First-principles data

When rhombohedral AlIn3Ga4As8 in R3m is calculated with MACE-MPA-0 (machine-learned potential), the V/N is 26.0 Å3/atom.
When rhombohedral CaCdC2O6 in R-3 is calculated with r²SCAN+rVV10, the V/N is 11.8 Å3/atom.
When titanium(IV) oxide-B is calculated with DFT (PBEsol), the V/N is 11.8 Å3/atom. In experiments on TiO2 (P42/mnm), the volume is 10.39 Å³/atom (300 K, diffraction).
We ran PET-OMAD-S (machine-learned potential) on monoclinic InGaS3 in Cm and found that its V/N is 21.0 Å3/atom.
We ran DFT (r2SCAN) on tetragonal K2TaNbO6 in P4/mmm and found that its V/N is 12.9 Å3/atom.
When rhombohedral PbSiGe2 in R3m is calculated with PET-OMAD-S (machine-learned potential), the V/N is 26.1 Å3/atom.
When thenardite (disodium sulfate) is calculated with DFT (PBE), the V/N is 13.1 Å3/atom. In experiments on it, the volume is 12.67 Å³/atom (diffraction).
When Sr2HfZrO6 in P4/mbm is calculated with DFT (PBEsol), the V/N is 13.6 Å3/atom.
When monoclinic LiAgNb2Te6 in C2/m is calculated with DFT (PBEsol), the V/N is 24.6 Å3/atom.
We ran DFT (PBEsol) on orthorhombic CSi2 in Imma and found that its V/N is 12.1 Å3/atom.
When monoclinic cadmium metastannate in C2/m is calculated with MACE-MPA-0+D3(BJ) (machine-learned potential), the V/N is 13.7 Å3/atom.
When cubic double perovskite barium yttrium niobate is calculated with DFT (PBEsol), the V/N is 14.9 Å3/atom. In experiments on it, the volume is 14.99 Å³/atom (diffraction).
When trigonal Ga3AlIn2N6 in P31m is calculated with PET-MAD-S 1.6 (machine-learned potential), the V/N is 12.5 Å3/atom.
When wurtzite ZnSe in P63mc is calculated with MACE-MPA-0 (machine-learned potential), the V/N is 23.8 Å3/atom. When it is measured, the volume is 22.39 Å³/atom (diffraction).
We ran rigid-ion Morse (force field) on tetragonal Mg3ZnO4 in P4/mmm and found that its V/N is 9.4 Å3/atom.
We ran SevenNet-0 (machine-learned potential) on AuCl in I41/amd and found that its V/N is 28.4 Å3/atom.
When tetragonal Zn2SiGeP4 in I-4 is calculated with MACE-MPA-0 (machine-learned potential), the V/N is 20.0 Å3/atom.
When wurtzite CuCl in P63mc is calculated with DFT (LDA), the V/N is 17.9 Å3/atom. In experiments on it, the volume is 21.25 Å³/atom (diffraction).
When orthorhombic MgFeF4 in Cmmm is calculated with MACE-MPA-0 (machine-learned potential), the V/N is 12.3 Å3/atom.
When orthorhombic Al2In2Sb3As in Cmm2 is calculated with DFT (PBEsol), the V/N is 30.1 Å3/atom.
When monoclinic PdNiTe4 in C2/m is calculated with SevenNet-l3i5 (machine-learned potential), the V/N is 24.2 Å3/atom.
We ran DFT (r2SCAN) on B1 lithium chloride and found that its V/N is 16.7 Å3/atom. In experiments on it, the volume is 17.00 Å³/atom (diffraction).
We ran PET-MAD-S 1.6+D3(BJ) (machine-learned potential) on cubic In3GaSb4 in P-43m and found that its V/N is 32.9 Å3/atom.
When cubic manganese monotelluride in Fm-3m is calculated with DFT (PBEsol) (remark: not the ground state), the V/N is 21.7 Å3/atom. In experiments on MnTe (P63/mmc), the volume is 25.70 Å³/atom (300 K, diffraction).